DFT results

crystal & space group & theory & calculated VBM–CBM gap [eV] & measured \\
\hline
Sc(AsF6)F2 & Pmn21 & r2SCAN+rVV10 & 5.9 & - \\
C21N & P-1 & HSE & 0.0 & - \\
NaScTe$_2$ & P$\bar{3}$m1 & HSE & 1.5 & NaScTe2 (R-3m): band gap 1.2 eV (powder, optical absorption) \\
MoTcP$_2$ & P$\bar{6}$m2 & GGA-PBEsol & 0.0 & - \\